At the r²SCAN level, CuAl₈ (301) (#139) shows a surface energy σ of 0.9 J m-2. In experiments on GdCl3 (P63/m), the density is 4.52 g/cm³ (hexagonal, 273 K). According to r²SCAN, hexagonal gadolinium trichloride has a mass per unit volume of 4.46 g/cc, an energy relative to competing phases of -806 meV per atom and a cohesive energy of the solid of 4.58 eV/atom. Experiment gives Ga(IO3)3 (P63) a band gap of 3.94 eV (powder, optical measurement). At the QSGW level, gallium(III) iodate (#173) shows a calculated Eg of 7.0 eV. At the r²SCAN level, Sm₂Ir₂Ge (112) (#71) shows a surface energy σ of 1.2 J m-2. According to DD-r²SCANH with spin-orbit coupling, SrCeN₂ (#166) has a bandgap difference (lowest direct − fundamental, DD-r2SCANH) of 0.00 eV. At the r²SCAN+rVV10 level, Bi₁₁In₂₀NbSe₄₈ (#1) shows a mass per unit volume of 6.24 g/cc, an energy relative to competing phases of 100 meV per atom, a cohesive energy of the solid of 3.22 eV/atom and a DOS at EF of 0.00 per eV per atom. At the r²SCANh level, rock-salt ZrN (Fm-3m) shows a total magnetic moment per atom of 0.0 μB/atom. According to r²SCAN, ordered Mg₀.₅Zn₀.₅SnAs₂ (101) (#82) (remark: may be polar) has a surface energy σ of 0.8 J m-2. At the r²SCAN level, AgCd₈Zn₃Te₁₂ (#1) shows a mass per unit volume of 5.72 g/cc, an energy relative to competing phases of 28 meV per atom, a cohesive energy of the solid of 2.29 eV/atom and a DOS at EF of 0.31 per eV per atom. According to r²SCAN, La₃CuGeS₇ (101̄1) (#173) (remark: may be polar) has a surface energy σ of 0.7 J m-2. At the r²SCAN level, Sc4S (R-3m) (remark: the magnetic order is undecided) shows a total magnetic moment per atom of 0.0 μB/atom. According to HSE06, warwickite MgGaO(BO₃) has a calculated Eg of 5.3 eV. According to r²SCAN+rVV10, InZr₄Te₈ (#166) has a V/N of 33 A^3/atom. At the a learned potential, harmonic, on a structure that the potential relaxed and DFT didn't level, Ag₈Mg₁₆Al₇SbTe₃₂ (#121) shows a lowest zone-center optical phonon frequency (MLIP, imaginary shown as negative) of 22 cm⁻¹, a ML-potential frequency of the top Gamma-point phonon excluding the LO shift of 333 cm⁻¹, a lowest cell-doubling zone-boundary phonon frequency (MLIP, imaginary modes shown as negative) of 12 cm⁻¹, a frequency of the most unstable phonon mode with a machine-learned interatomic potential (negative, or 0 if all modes are stable) of 0 cm⁻¹, an upper limit of the phonon spectrum predicted by an ML potential of 335 cm⁻¹ and an average vibrational frequency calculated with a machine-learned force field of 151 cm⁻¹. At the r²SCAN level, Ti₂SnO₆ (#136) shows a mass per unit volume of 5.22 g/cc, an energy relative to competing phases of 39 meV per atom and a cohesive energy of the solid of 6.08 eV/atom. At the r²SCAN level, InAsTe₃ (#160) shows a mass per unit volume of 6.14 g/cc, an energy relative to competing phases of 59 meV per atom and a cohesive energy of the solid of 2.59 eV/atom.